Calculated properties

crystal & symmetry & functional & result & measured \\
\hline
potassium methanoate & No. 63 & r2SCAN & crystallographic density D_x 2.04 g cm⁻³; formation energy with respect to competing phases 96 meV atom⁻¹; cohesive energy per atom 4.67 eV/atom & - \\
LiHCO₃·H₂O & No. 1 & r²SCAN+rVV10 & crystallographic density D_x 1.94 g cm⁻³; formation energy with respect to competing phases 10 meV atom⁻¹; cohesive energy per atom 4.53 eV/atom & - \\
La₂Pt₂Sn & No. 63 & r2SCAN & crystallographic density D_x 10.01 g cm⁻³; formation energy with respect to competing phases 75 meV atom⁻¹; cohesive energy per atom 5.63 eV/atom; electronic density of states at the Fermi level N(E_F) 0.64 per eV per atom & - \\
Cu₂Zn₂Al₄Te₉ & No. 1 & HSE06 & theoretical energy gap 2.28 eV & - \\
Ho₂HgO₄ & No. 12 & r2SCAN & formation enthalpy -2.93 eV/atom & - \\
V2O3F & Pc & r²SCAN+U & formation enthalpy -2.64 eV/atom & - \\
KNiInF6 & Pna21 & r²SCAN+U & total magnetic moment per atom 0.00 Bohr magnetons per atom & - \\
TlBa2NbO6 & R-3 & HSE06 & static dielectric constant κ 43.9 & - \\
Pd₅TlAl₂ & No. 123 & r2SCAN & cell volume per atom 15.4 Å³/atom & - \\
KSbS₂ & No. 9 & HSE06 & theoretical energy gap 2.39 eV & KSbS2 (C2/c): band gap 1.67 eV (polycrystal, 300 K, database entry flagged as not calculated) \\
TaRe₂Al & No. 225 & r2SCAN & shear modulus 109 GPa; E 287 GPa & - \\
Mn₆ZnGaC₂ & No. 225 & r2SCAN & net magnetization 0.00 T; absolute value of the spin polarization at E_F 0.0 %; magnetic energy difference ΔE = E_other − E_FM (lowest-energy other order) -30 meV per magnetic atom & - \\
Zn₂In₂S₅ & No. 160 & r²SCAN+rVV10 & theoretical E_g^dir 0.37 eV & band gap 2.62 eV (IIIa, 300 K, direct, E perpendicular to c, reflection) \\
Sr₂Mn₂As₂O & No. 11 & r2SCAN & crystallographic density D_x 4.65 g cm⁻³; formation energy with respect to competing phases 58 meV atom⁻¹; cohesive energy per atom 4.12 eV/atom & - \\
Cs₃AgTe & No. 194 & r²SCAN+rVV10 & formation enthalpy -0.44 eV/atom & - \\
BaIn₂ & No. 74 & r2SCAN & bulk modulus K 35 GPa & - \\